Calculated properties

## YScAsSe [R3m, no. 160], neutral V_Se center, 52 atoms per supercell, pure elements as reference
r2SCAN results
formation energy: 4.8 eV

## InSbS4 [P2/m, no. 10]
r2SCAN+rVV10 results
hole effective mass (harmonic mean over directions): 0.763 m_0

## MnNiSn [F-43m, no. 216], (110) slab, 4.1 Å thick
HSE06 results
remark: doubtful
DOS spin polarization near EF: -17.65 %

## Hf2FeIn [P4/mmm], Co substituting for Fe, 25% Co
r2SCAN results
remark: doubtful
total spin moment ms of the cell: 2.621 μB

## V3CrAl2C2 [P3m1, no. 156], (11-20) slab, 7.2 Å thick
PBEsol results
surface energy σ: 3.1 J m⁻²

## SrRhGa3 [I4mm, no. 107], (100) slab, 13.0 Å thick
PBEsol results
remark: doubtful: the cell's symmetry or starting geometry may have kept it from a lower structure
surface energy σ: 1.1 J m⁻²

## TaFe [Pm-3m]
HISS results
computed bandgap: 0.0 eV

## PdAu [R-3m], Hg substituting for Au, 1 in 16
r2SCAN results
mean density of states in a window of roughly ±0.4 eV centred on EF: 0.614 states/eV per atom

## La3CoGaS7 [P6_3, no. 173], neutral V_S center (site 3 of 3), supercell of 24 atoms
B3PW91 results
computed maximum gap around the Fermi energy: 1.463 eV
computed E_gap (HOMO-LUMO): 1.463 eV
total spin moment ms of the cell: 6 μB
largest local spin magnetic moment μ_spin: 2.528 μB

## MgCo2O3 [Immm, no. 71]
r2SCAN results
remark: not the ground state
ρ: 5.553 g/cm^3
mean nearest-neighbour distance: 2.099 Å
unit cell dimension a: 3.032 Å
lattice constant b: 4.197 Å
unit cell dimension c: 8.939 Å
average distance between Co and its 4 nearest neighbours: 2.115 Å

## CdZn2S2Se [R3m, no. 160], (11-20) slab, 5.9 Å thick
HSE06 results
surface energy σ: 0.3 J m⁻²

## HfPdZn4 [P4/mmm, no. 123]
BEEF-vdW results
mean density of states in a window of roughly ±0.4 eV centred on EF: 0.459 states/eV per atom

## MnFeNiGa [F-43m, no. 216]
TM results
net magnetization: 1.0 μB/atom
observed: saturation moment per atom = 0.8625 μB (5 K, SQUID magnetometry)

## stannite-type CZGSe, In_Zn center, substitution level 1/4
r2SCAN+SOC results
energy of substitution: 0.8 eV

## AgP2VS6 [P2/c, no. 13], two-dimensional (2D) nanosheet, 2-layer stack
HSE06+D3(BJ) results
remark: not the ground state
net magnetization: 0.2 μB/atom

## Cd3ZnSe3Te [Pm, no. 6], neutral Zn_Cd center (site 1 of 3), supercell of 32 atoms
HSE06 results
computed maximum gap around the Fermi energy: 1.504 eV
computed E_gap (HOMO-LUMO): 1.504 eV

## TeO3 (tellurium trioxide) [C2/m, no. 12], two-dimensional (2D) nanosheet, 2-layer stack
HSE06+D3 results
computed bandgap: 4.4 eV
observed: bulk TeO3 (R-3c): band gap = 3.1 eV (reanalysis of a published diffuse reflectance spectrum)

## LaY3Ag4O4 [I4mm, no. 107]
SevenNet-l3i5 (machine-learned potential) results
B0: 73 GPa

## LiLuC2O6 [R-3, no. 148], Ba_Lu center, substitution level 1/4
r2SCAN results
total spin moment ms of the cell: 1 μB
largest local spin magnetic moment μ_spin: 0.043 μB

## BaCu2Si [P6_3/mmc, no. 194], (10-10) slab, 3.6 Å thick
PBEsol results
remark: doubtful
mean density of states in a window of roughly ±0.2 eV centred on EF: 0.377 states/eV per atom

## Hf2PSe2 [R-3m, no. 166], two-dimensional (2D) nanosheet, 1L nanosheet
HSE06+D3(BJ) results
computed bandgap: 0.0 eV

## Ni2GaSi [P4/mmm, no. 123], (110) slab, 3.9 Å thick
PBEsol results
mean density of states in a window of roughly ±0.2 eV centred on EF: 0.417 states/eV per atom

## IrRh3 [Pm-3m, no. 221]
PET-MAD-S 1.6 (machine-learned potential) results
mean atomic volume: 14 Å³/atom

## Ru2Co [P-6m2, no. 187], (11-20) slab, 7.9 Å thick
HSEsol results
net magnetization: 1.2 μB/atom

## HfPdCuGa [F-43m, no. 216], Zr_Hf center, substitution level 1/8
rev-vdW-DF2 results
mean density of states in a window of roughly ±0.4 eV centred on EF: 0.375 states/eV per atom

## Sc3Rh2In3 [P-62m], Zn substituting for In, 1 in 9
r2SCAN+SOC results
remark: doubtful: it includes the strain energy of another functional's geometry
energy of substitution: 0.5 eV

## Mg2Cd3S3Se2 [Imm2, no. 44]
PBEsol results
ΔEf: -0.9 eV atom⁻¹

## InAl7P6As2 [Cm]
PBEsol results
computed maximum gap around the Fermi energy: 1.293 eV
computed E_gap (HOMO-LUMO): 1.293 eV

## Bi2Se2Te [Immm, no. 71], (100) slab, 8.5 Å thick
PBEsol results
computed minimum direct band gap: 1.006 eV
observed: bulk Bi2Se2Te (alloy, R-3m): band gap = 0.25 eV (ARPES at 10-80 K)

## RuCo4Si5 [P4/mmm, no. 123], (101) slab, 11.1 Å thick
HSE06 results
net magnetization: 0.3 μB/atom

## Ba5CaMg4 [P4/mmm, no. 123], (101) slab, 4.2 Å thick
MACE-MPA-0 (machine-learned potential) results
surface energy σ: 0.4 J m⁻²

## Ir4Pt5 [I4/mmm], (100) surface, 4.1 Å film
HSE06 results
remark: doubtful: it includes the strain energy of another functional's geometry
surface energy σ: 2.3 J m⁻²